DFT results

Cr2TaNbC4 (space group R-3m) by PBEsol -> volume 9.7 Å³ per atom
Ir3S2Te4 (space group C2/m, No. 12) by r2SCAN -> volume 21.6 Å³ per atom
Hf3Si2 (space group P4/mbm, No. 127) by r2SCAN -> volume 17.9 Å³ per atom
Bi2SSe2 (space group Pnma, No. 62) by SevenNet-l3i5 (machine-learned potential) -> volume 28.4 Å³ per atom
Pt2AgIrCu4Al12 (space group Cm, No. 8) by SevenNet-l3i5 (machine-learned potential) -> volume 15.8 Å³ per atom
BaPdAgZn (space group R3m, No. 160) by HSE06 -> volume 25.4 Å³ per atom
ordered Sc0.2Al0.8N (space group Immm, No. 71) by PET-OMat-S (machine-learned potential) -> volume 9.1 Å³ per atom
Nb6Ta3Mo2Ti (space group Immm, No. 71) by PBEsol -> volume 17.0 Å³ per atom
Li2YO6I (space group R-3, No. 148) by SevenNet-l3i5 (machine-learned potential) -> volume 12.0 Å³ per atom
Mn (space group P63/mmc) by vdW-DF3-opt1 -> volume 10.4 Å³ per atom [expt.: Mn (I-43m): volume = 12.21 Å³/atom (298 K, diffraction)]
CaMgSi (space group P4/nmm) by r2SCAN -> volume 23.3 Å³ per atom [expt.: CaMgSi (Pnma): volume = 22.68 Å³/atom (100 K, diffraction)]
RaPo (space group Fm-3m, No. 225) by PBEsol -> volume 48.2 Å³ per atom
HfCu2In (space group Fm-3m) by PBEsol -> volume 15.7 Å³ per atom
Fe6SiGe2 (space group P-62m, No. 189) by WC -> volume 11.9 Å³ per atom
Cu2CoRhAl7 (space group C2, No. 5) by r2SCAN -> volume 13.7 Å³ per atom
Sr2Pt2GaAl (space group Ibam) by PBEsol -> volume 22.8 Å³ per atom